formula	space group	system	method	remark	result	experimental value
MnCoFe₄O₈	#216	-	PBE	doubtful: it includes the strain energy of another functional's geometry	mixing enthalpy with respect to Fd3̄m CoFe₂O₄ and Fd3̄m MnFe₂O₄ 2.504 meV per atom	-
1T-hafnium disulfide	-	free-standing 2D crystal, 1L	HSE06@PBE	-	conduction band minimum below the vacuum level 4.75 eV	-
GaAlB₄N₆	#156	neutral missing nitrogen atom (v_N) (site 3 of 6), 48-atom supercell, elemental reference states	r²SCAN	doubtful: it includes the strain energy of another functional's geometry	E_f 5.39 eV	-
MoP (molybdenum phosphide)	#156	-0.8% biaxial strain in the (0001) plane	PBEsol	-	density of states within about 0.4 eV of the Fermi energy 0.385 states/eV per atom	-
Nb₂WMo₂	#166	(101̄1) surface plane, slab thickness = 11.3 Å	r2SCAN+rVV10	-	E_vac − EF 3.46 eV	-
wurtzite aluminum nitride	#186	(101̄0) surface plane, slab thickness = 8.1 Å	PBEsol	-	calculated minimum vertical band gap 2.613 eV	bulk AlN (wurtzite, P63mc): band gap = 6.2 eV (300 K, direct)
MgCdSn2O6	R3	Cu substituting for Mg, 1 in 4	PET-OMat-S (machine-learned potential)	-	substitution energy E_sub 5.25 eV	-
AgCuI2	P21/m	sheet, 2 layers	PET-OMat-S+D3(BJ) (machine-learned potential)	-	cleaving energy 0.38 J m⁻²	-
LaNiBN	#129	-	r²SCAN	-	formation enthalpy -1.04 eV/atom	-
Bi₂InSbTe₆	-	free-standing 2D crystal	PBEsol	doubtful	conduction band minimum below the vacuum level 4.80 eV	-
NbS₂ (niobium disulfide)	-	sulfur-site tellurium (Te_S) in a sheet, 1 out of 24	GFN1-xTB (tight binding)	-	density of states within about 0.4 eV of the Fermi energy 0.743 states/eV per atom	-
LaYNi₂C₄	#25	neutral lanthanum antisite on the yttrium site (La_Y), 32-atom supercell, elemental reference states	PBE	-	E_f 0.25 eV	-
RuAl (ruthenium aluminide)	-	(110)-oriented film, t ≈ 12 Å, outermost Al atoms replaced with Ti	PBE	-	E_vac − EF 4.69 eV	-
MgCuAl₄O₈	#216	neutral missing aluminum atom (v_Al), 28-atom supercell, elemental reference states	MACE-MPA-0 (machine-learned potential)	-	E_f 10.66 eV	-
Ta₂AsP	#44	(010) surface plane, slab thickness = 6.8 Å	PBEsol	-	density of states within about 0.2 eV of the Fermi energy 0.525 states/eV per atom	-
orthorhombic platinum silicide	#62	neutral interstitial nitrogen (Nᵢ), 32-atom supercell	PBE	-	largest displacement magnitude among host-lattice atoms 0.643 Å	-
FeCu	#123	(110) surface plane, slab thickness = 8.7 Å	LDA (VWN)	-	net spin moment 1.36 μB per atom	-
Mg₂PtAg	#123	(110) surface plane, slab thickness = 4.4 Å	PBE	doubtful: it includes the strain energy of another functional's geometry	surface formation energy 1.07 J m⁻²	-
RuO2	P42/mnm	neutral N interstitial, under +1% of biaxial strain in the (001) plane, 24-atom cell, Ru-rich	BLYP	doubtful: it includes the strain energy of another functional's geometry	E_f 4.42 eV	-
WMoN	#74	(110) surface plane, slab thickness = 7.5 Å	PBE	-	density of states within about 0.2 eV of the Fermi energy 0.615 states/eV per atom	-
W₄Mo	#12	(110) surface plane, slab thickness = 4.2 Å	optB88-vdW	-	E_vac − EF 4.66 eV	-
GaAlBi₂	#156	(112̄0) surface plane, slab thickness = 8.9 Å	PBEsol	-	ionisation energy 4.45 eV	-
trigonal Se	P3221	-	PBE+D3(BJ)	-	lattice parameter a 4.044 Å; unit-cell parameter c 5.135 Å	a = 4.366, c = 4.954 Å (powder, X-ray diffraction reference card)
AuGa	-	(001)-oriented film, t ≈ 13 Å, outermost Ga atoms replaced with Al	PBE	-	mean nearest-neighbour distance 2.628 Å; z_max − z_min of the atomic positions 11.17 Å; shortest interatomic distance between a substituted site and the remainder of the film 2.569 Å	-
CeRh₂P₂	#129	(100) surface plane, slab thickness = 8.2 Å	MS2	doubtful: it includes the strain energy of another functional's geometry	surface formation energy 1.32 J m⁻²	-
Al5GaP2As4	Cm	-	GFN1-xTB (tight binding)	-	bulk modulus K 67 GPa	-
TiMo	#65	-	PBEsol	-	V/N 15.4 A^3/atom	-
Al₆Te₃SeS₂	-	free-standing 2D crystal	r²SCAN	-	formation enthalpy -0.64 eV/atom	-
Ca₂Cl₃Br	#187	(112̄0) surface plane, slab thickness = 9.4 Å	PBEsol	-	conduction band minimum below the vacuum level 2.00 eV	-
AlIn₃P₄	#215	neutral interstitial lithium (Liᵢ), 32-atom supercell, elemental reference states	r²SCAN	-	E_f 0.54 eV	-
TiTaSi₂	#187	(010) surface plane, slab thickness = 8.7 Å	PET-OMAD-S (machine-learned potential)	-	surface formation energy 1.94 J m⁻²	-
WMo₃Se₄Te₄	#44	neutral tungsten antisite on the molybdenum site (W_Mo) (next to 3 Se and 3 Te), 24-atom supercell	rVV10	-	mean outward relaxation of the nearest neighbours around the defect 0.001 Å; largest displacement magnitude among host-lattice atoms 0.014 Å	-